Simulation summary

Crystal & Symmetry & System & Method & Volume [Å³/atom] & experiment \\
\hline
ordered In$_{0.5}$Ga$_{0.25}$Al$_{0.25}$As$_{0.75}$P$_{0.25}$ & No. 8 & -2% biaxial strain in the (001) plane & r2SCAN meta-GGA & 24.2 & - \\
arsenic trioxide & No. 159 & at 7.5 GPa & r2SCAN meta-GGA & 12.4 & As2O3 (P21/c) at ambient pressure: volume 15.41 Å³/atom (diffraction) \\
hexagonal LiIBr₂ & P6₃/mmc & ε_[11̄00] = -2%, uniaxial & MACE-MPA-0 (machine-learned potential) & 30.7 & - \\
SnAu$_{4}$In$_{3}$ & No. 229 & - & DFT (PBEsol) & 20.4 & - \\